Simulation summary

Q: What does r²SCAN+rVV10 give for MgZnF4 (space group C2/m)?
A: The calculated least direct gap is 5.67 eV.

Q: What does r²SCAN+U+rVV10 give for magnesium cobalt chloride (Mg₃CoCl₈) (space group R-3m, No. 166)?
A: The calculated least direct gap is 3.32 eV.

Task: estimate the r²SCAN+rVV10 result for MgZnSe2 (space group Pmn21).
Answer: calculated least direct gap 2.49 eV

Task: estimate the DFT-r2SCAN result for ZnMoO4 (space group P2/c).
Answer: calculated least direct gap 2.56 eV
Measurements on it find a band gap of 3.22 eV (wolframite).

Task: estimate the r²SCAN+rVV10 result for PbAtF (space group P4/nmm, No. 129).
Answer: calculated least direct gap 1.82 eV, calculated band gap with spin-orbit coupling 0.96 eV and calculated least direct gap with spin-orbit coupling 0.96 eV

Q: What does DFT-HSE06 give for a substitutionally disordered alloy of Zr₀.₅₁₃Ti₀.₄₈₇S₂ (space group P-3m1, No. 164)?
A: The calculated least direct gap is 1.67 eV and the calculated gap bowing is 0.27 eV.

Task: estimate the r²SCAN+rVV10 result for Ag2Te2O5 (space group Ima2).
Answer: calculated least direct gap 2.43 eV and calculated band gap with spin-orbit coupling 2.14 eV

Task: estimate the r²SCAN+rVV10 result for In₃SeF₇ (space group P3m1, No. 156).
Answer: calculated least direct gap 3.20 eV

Q: What does DFT-r2SCAN give for strontium phosphide (Sr₃P₁₄) (space group P2₁/c, No. 14)?
A: The calculated least direct gap is 2.12 eV.

Q: What does DFT-r2SCAN give for barium bismuth iridium oxide (Ba₃BiIr₂O₉) (space group C2/c, No. 15)?
A: The calculated least direct gap is 0.11 eV and the calculated band gap with spin-orbit coupling is 0.00 eV.

Task: estimate the r²SCAN+rVV10 result for Sb₂P₄O₁₃ (space group C2/c, No. 15).
Answer: calculated least direct gap 5.12 eV and calculated band gap with spin-orbit coupling 5.01 eV

Q: What does r²SCAN+U+rVV10 give for manganese tin bromide (MnSnBr₄) (space group C2/m, No. 12)?
A: The calculated least direct gap is 2.57 eV and the calculated band gap with spin-orbit coupling is 2.51 eV.

Q: What does DFT-r2SCAN give for silver gold fluoride (AgAu₂F₈) (space group P2₁/c, No. 14)?
A: The calculated least direct gap is 0.65 eV and the calculated band gap with spin-orbit coupling is 0.59 eV.

Task: estimate the DFT-r2SCAN result for FePdTeO₆ (space group P4₂nm, No. 102).
Answer: calculated least direct gap 0.52 eV and calculated band gap with spin-orbit coupling 0.43 eV

Q: What does r²SCAN+rVV10 give for β-GeSe₂ (space group P2₁/c, No. 14)?
A: The calculated least direct gap is 1.85 eV.
Experimentally, it has a band gap of 2.5 eV (crystalline).

Q: What does r²SCAN+rVV10 give for Rb2CeBr8 (space group C2/m)?
A: The calculated least direct gap is 0.99 eV.

Q: What does r²SCAN+rVV10 give for Ag₂SnTeS₂ (space group Imm2, No. 44)?
A: The calculated least direct gap is 0.34 eV and the calculated band gap with spin-orbit coupling is 0.34 eV.

Q: What does r²SCAN+rVV10 give for PdTeBr₂ (space group P-1, No. 2)?
A: The calculated least direct gap is 1.08 eV and the calculated band gap with spin-orbit coupling is 0.80 eV.

Task: estimate the DFT-r2SCAN result for cadmium zinc sulfide (CdZn₃S₄) (space group P-43m, No. 215).
Answer: calculated least direct gap 2.29 eV
When Cd0.25Zn0.75S (alloy, P63mc) is measured, the band gap is 3.2 eV (film, optical absorption).

Task: estimate the DFT-r2SCAN result for Ge (space group P4₃2₁2, No. 96).
Answer: calculated least direct gap 0.72 eV

Task: estimate the DFT-r2SCAN result for 1:2 ordered perovskite Ba₃MgNb₂O₉.
Answer: calculated least direct gap 3.50 eV

Task: estimate the DFT-r2SCAN result for Lu₂Ge₂O₇ (space group P4₁2₁2, No. 92).
Answer: calculated least direct gap 4.41 eV

Task: estimate the r²SCAN+rVV10 result for C₁₆H₁₆Ag₂F₆N₂O₆S₄ (space group P-1, No. 2).
Answer: calculated least direct gap 2.88 eV

Q: What does DFT-r2SCAN give for Ba2MgC6O6N6 (space group R-3)?
A: The calculated least direct gap is 4.75 eV.

Q: What does DFT-r2SCAN give for silver gallium oxide (AgGaO₂) (space group Pna2₁, No. 33)?
A: The calculated least direct gap is 0.80 eV.
In experiments on it, the band gap is 2.18 eV (β, cristobalite structure).

Task: estimate the r²SCAN+rVV10 result for Rb₃Ti₃P₇S₂₅ (space group P6₃, No. 173).
Answer: calculated least direct gap 1.52 eV

Q: What does r²SCAN+rVV10 give for Tl₂SnSeS (space group P2₁/m, No. 11)?
A: The calculated least direct gap is 0.58 eV and the calculated band gap with spin-orbit coupling is 0.49 eV.

Q: What does DFT-r2SCAN give for tetragonal zircon BiVO4 (space group I41/amd)?
A: The calculated least direct gap is 2.86 eV and the calculated band gap with spin-orbit coupling is 2.66 eV.

Q: What does r²SCAN+U give for yttrium vanadium oxide (Y₃VO₆) (space group R-3, No. 148)?
A: The calculated least direct gap is 1.57 eV.

Task: estimate the r²SCAN+U result for VO₂(M1) (space group P2₁/c, No. 14).
Answer: calculated least direct gap 0.72 eV

Q: What does r²SCAN+U give for double perovskite Ca₂MnWO₆?
A: The calculated least direct gap is 2.27 eV and the calculated band gap with spin-orbit coupling is 2.18 eV.

Q: What does DFT-r2SCAN give for Ra₂B₅O₉I (space group Pnn2, No. 34)?
A: The calculated least direct gap is 4.68 eV and the calculated band gap with spin-orbit coupling is 4.53 eV.